{"formula": "rhombohedral Hg2AsBr", "sg": "R3m, rhombohedral", "xc": "SevenNet-0 (machine-learned potential)", "bulk modulus B_0 [GPa]": 24}
{"formula": "rhombohedral ordered Sn0.25Si0.75C", "sg": "R3m, rhombohedral", "xc": "GGA-PBEsol", "enthalpy of formation [eV atom⁻¹]": 0.88}
{"formula": "orthorhombic Ge2Si", "sg": "Imm2, orthorhombic", "xc": "GFN1-xTB (tight binding)", "direction-averaged hole mass m_h (harmonic mean) [mₑ]": 0.156}
{"formula": "SrMn2O4", "sg": "Pnma", "xc": "r²SCAN", "largest on-site spin moment [Bohr magnetons]": 3.890}
{"formula": "Ga3As2Sb", "sg": "I-4m2", "case": "on the lattice of Al3As2Sb", "xc": "GGA-PBEsol", "second-order elastic constant C44 [GPa]": 45.52, "ν (Hill average)": 0.255, "polycrystalline longitudinal sound velocity [km s⁻¹]": 4.546, "shear sound speed (polycrystalline) [km s⁻¹]": 2.609, "θ_D from the mean sound velocity [K]": 295.4}
{"formula": "NaCl-type SrS", "xc": "GGA-PBE", "enthalpy of formation [eV atom⁻¹]": -2.16, "measured": "formation enthalpy -473 kJ/mol (298 K, thermochemical tables)"}
{"formula": "LiTiCo6C2", "sg": "P4/mmm", "xc": "GGA-PBE", "remark": "doubtful: it includes the strain energy of another functional's geometry", "enthalpy of formation [eV atom⁻¹]": -0.15}
{"formula": "orthorhombic WAg", "sg": "Pmma, orthorhombic", "xc": "revTPSS", "calculated E_g [eV]": 0.00}
{"formula": "cubic Sr2ZrTiO6", "sg": "Fm-3m, cubic", "xc": "r²SCAN", "cell volume per atom [Å³ per atom]": 13.1}
{"formula": "trigonal ordered Hg0.5Zn0.5S", "sg": "P3m1, trigonal", "case": "+1.6% axial strain along [0001] at fixed cross-section", "xc": "Stillinger-Weber (force field)", "remark": "without LO-TO splitting", "top zone-centre optical mode [cm⁻¹]": 438}
{"formula": "tetragonal FeCo6Pt", "sg": "P4/mmm, tetragonal", "case": "ε_biax = -1.5% in the (110) plane", "xc": "GGA-PBEsol", "magnetic moment per atom [μ_B/atom]": 1.58}
{"formula": "cubic Fe", "sg": "Fd-3m, cubic", "xc": "GGA-PBE", "magnetic moment per atom [μ_B/atom]": 2.38, "measured": "Fe (Im-3m): saturation moment per atom 2.221 μB"}
{"formula": "Sn4S5Se3", "sg": "R3m", "xc": "HSE06@PBE", "calculated minimum direct band gap [eV]": 1.407, "measured": "SnS1.25Se0.75 (alloy, P-3m1): optical gap 1.71 eV (300 K, piezoreflectance)"}
{"formula": "WSSe", "case": "2D form", "xc": "HSEsol", "calculated E_g [eV]": 2.22}
{"formula": "orthorhombic ordered Sn0.5Si0.5O2", "sg": "Cmmm, orthorhombic", "case": "[100] axis strained uniaxially by +0.5%", "xc": "DFT-LDA", "cell volume per atom [Å³ per atom]": 9.7}
{"formula": "alpha-Si3N4", "xc": "r²SCAN", "mean electronic dielectric constant ε_∞": 4.027, "static refractive index n(0) averaged over directions": 2.007, "optical anisotropy Δn (n_e − n_o)": -0.013, "measured": "refractive index 2.1 (α, single crystal); Si3N4 (P63/m): electronic permittivity 4"}
{"formula": "FeBr2", "case": "2D form, strained +1% along both in-plane axes", "xc": "r²SCAN", "remark": "without LO-TO splitting", "top zone-centre optical mode [cm⁻¹]": 226}
{"formula": "cubic SrHfS3", "sg": "Pm-3m, cubic", "xc": "LAK", "electron effective mass m* [mₑ]": 0.29}
{"formula": "monoclinic PtPd2NiSi4", "sg": "Pm, monoclinic", "case": "ε_biax = +0.75% in the (001) plane", "xc": "GGA-PBEsol", "electronic density of states near the Fermi level (within about 0.2 eV) [states/eV per atom]": 0.284, "total energy per atom referenced to zero strain [meV per atom]": 1.195, "average in-plane stress (tensile positive) [GPa]": 1.889}
{"formula": "rhombohedral Y3InN4", "sg": "R-3m, rhombohedral", "xc": "SevenNet-0 (machine-learned potential)", "bulk modulus B_0 [GPa]": 140}
{"formula": "monoclinic ordered Zr0.5Ti0.5Se2", "sg": "P2/m, monoclinic", "xc": "r²SCAN+D3(BJ)", "shortest Zr–neighbor distance in the first coordination shell [Å]": 2.668, "largest Zr–ligand distance in the first coordination shell [Å]": 2.668}
{"formula": "rhombohedral Ga4AlP2As3", "sg": "R3m, rhombohedral", "xc": "PET-OMAD-S (machine-learned potential)", "cell volume per atom [Å³ per atom]": 21.7}
{"formula": "cubic NaTaO3", "xc": "GW (G₀W₀@LDA)", "calculated minimum direct band gap [eV]": 4.681, "measured": "NaTaO3 (orthorhombic perovskite, Pnma): band gap 4.0 eV"}
{"formula": "tetragonal Ca6SnGeO2", "sg": "P4/mmm, tetragonal", "xc": "PBE+D3(BJ)", "cell volume per atom [Å³ per atom]": 21.1}